Calculated properties

| Crystal | Symmetry | System | lab value | Functional | Volume [Å³ per atom] |
|---|---|---|---|---|---|
| SbF5 | I4/m | - | - | rev-vdW-DF2 | 14.0 |
| Li2MgCl4 | Cmmm | - | - | TM | 18.6 |
| Pt2B | Pnnm | at p = 16 GPa | - | DFT-PBEsol | 12.2 |
| Pt7Al | Fm-3m | under uniaxial strain of +1% in the [111] direction | - | GFN1-xTB (tight binding) | 16.3 |
| ZnV2O4 | I41/amd | (001) biaxial strain, ε = +3% | unstrained ZnV2O4 (Fd-3m): volume = 10.62 Å³/atom (diffraction) | SevenNet-l3i5 (machine-learned potential) | 11.3 |
| Na2SrCdSb2 | P-4m2 | - | - | DFT-PBEsol | 31.5 |
| PtCu3Al4 | Im-3m | - | - | OFR2 | 13.2 |
| KCrOsO6 | P312 | - | - | PET-OMat-S (machine-learned potential) | 15.6 |
| V7Rh | I4/mmm | - | - | DFT-PBEsol | 12.9 |
| SNF3 | Pnma | - | - | r2SCAN+D3(BJ) | 14.2 |
| ordered Sr2AsCl0.5Br0.5 | P-1 | - | - | PET-MAD-S 1.6 (machine-learned potential) | 31.6 |
| Mo3PtS7Te | Pm | under uniaxial strain of -1.2% in the [100] direction | - | rev-vdW-DF2 | 19.6 |
| CaLaIr4As4 | P4/mmm | - | - | DFT-r2SCAN | 19.4 |
| ordered Mg3Pd4Sb0.5As0.5 | P2/m | - | - | DFT-r2SCAN | 16.0 |
| PtO | P42/m | - | PtO (P42/mmc): volume = 12.34 Å³/atom (diffraction) | OFR2 | 12.0 |
| Cs2SrCdSb2 | P-4m2 | - | - | DFT-r2SCAN | 41.9 |
| NbCo6Ti5 | Cmmm | at p = 4 GPa | - | DFT-PBEsol | 12.6 |
| Ti2RhNiAg2Al2 | F222 | - | - | vdW-DF3-opt2 | 15.2 |
| RuCoNi2Si8 | R-3m | - | - | PET-MAD-S 1.6 (machine-learned potential) | 13.3 |
| TiV4Mo | F-43m | - | - | DFT-PBEsol | 14.0 |
| Sr2BiSbO4BrCl | Pm | at 4 GPa | - | DFT-r2SCAN | 20.4 |
| NaGaCl3Br | P1 | - | - | DFT-PBEsol | 29.7 |
| Zr2FeAl3 | R-3m | magnetic configuration: parallel | - | DFT-PBEsol | 16.4 |
| Au2AgIn2Sn | R3m | (0001) biaxial strain, ε = -3.6% | - | DFT-PBEsol | 22.0 |